Computed values

* LiSiNO [Pmmn]: SCAN+rVV10 V/N 7.4 Å^3/atom
* TaMo [Fd-3m]: LAK V/N 17.4 Å^3/atom
* wurtsalt N₂ZnZr, 10 GPa: WC V/N 11.5 Å^3/atom
* NbO₄Y [Cmmm, orthorhombic]: DFT (LDA) V/N 12.8 Å^3/atom [observed: NbO4Y (C2/c): volume = 12.36 Å³/atom (diffraction)]
* KLiS [P63/mmc]: DFT-r2SCAN V/N 22.7 Å^3/atom
* As₂CdMgP₂Sn₂ [P1, triclinic]: DFT-PBEsol V/N 26.3 Å^3/atom
* As₄B₃In [Cm, monoclinic]: HISS V/N 16.5 Å^3/atom
* AlInO₆W [P-31c, trigonal]: MACE-MPA-0 (machine-learned potential) V/N 11.4 Å^3/atom
* CuIn₃Pd₂Y₃ [P-6, hexagonal]: TM V/N 21.1 Å^3/atom
* SnTe2 [P21/c]: r2SCAN+D3(BJ) V/N 37.2 Å^3/atom
* AuPdTi [I4mm, tetragonal], (110)-plane biaxial strain: -1.5%: DFT-r2SCAN V/N 15.6 Å^3/atom
* TaWGeSi3 [P4mm]: DFT-HSE06 V/N 14.3 Å^3/atom
* alpha-Ti [P63/mmc]: SCAN+rVV10 V/N 17.1 Å^3/atom [observed: volume = 17.64 Å³/atom (diffraction)]
* Ca2Co2BSi [Immm]: PET-OMAD-S (machine-learned potential) V/N 17.3 Å^3/atom
* Ta₇Ti [P4/mmm, tetragonal]: HISS V/N 18.0 Å^3/atom
* TaGaOCl4 [C2]: optB88-vdW V/N 22.3 Å^3/atom
* B₄CaMo [P6/mmm, hexagonal]: DFT-PBEsol V/N 9.8 Å^3/atom
* Al₂As₃PSr₃ [C2, monoclinic]: DFT-PBEsol V/N 25.7 Å^3/atom
* TaNbCu3Al3 [P4mm]: MS-PBEl V/N 14.7 Å^3/atom
* AlGa₃O₄ [C2, monoclinic]: DFT-HSE06 V/N 13.3 Å^3/atom
* CdHg₄Te₈Zn₃ [P3m1, trigonal]: r2SCAN+D4 V/N 32.4 Å^3/atom
* As₂Ta [P6₂22, hexagonal], 10 GPa: DFT-HSE06 V/N 15.6 Å^3/atom
* CaS₃ [Aea2, orthorhombic]: DFT-HSE06 V/N 22.6 Å^3/atom
* HgCd4STe4 [R3m]: DFT (LDA) V/N 31.7 Å^3/atom
* CuGeHf₂ [P4/mmm, tetragonal]: DFT-r2SCAN V/N 17.3 Å^3/atom
* Al₂GaIn₃P₆ [P-4m2, tetragonal]: DFT-PBEsol V/N 22.7 Å^3/atom
* Al₂Ge₄O₁₁ [P-1, triclinic]: rVV10 V/N 14.0 Å^3/atom
* AsBiNbTa [Pc, monoclinic]: DFT-r2SCAN V/N 20.3 Å^3/atom
* Al₄NbRu₅ [P4/mmm, tetragonal]: BLYP V/N 14.8 Å^3/atom
* AgScSeTe [R-3m, rhombohedral]: DFT-r2SCAN V/N 24.9 Å^3/atom
* Ag₂HgSSnTe₃ [Cm, monoclinic]: DFT-PBEsol V/N 30.3 Å^3/atom
* GaNb₆Pt [Pm-3, cubic]: r2SCAN+SOC V/N 17.2 Å^3/atom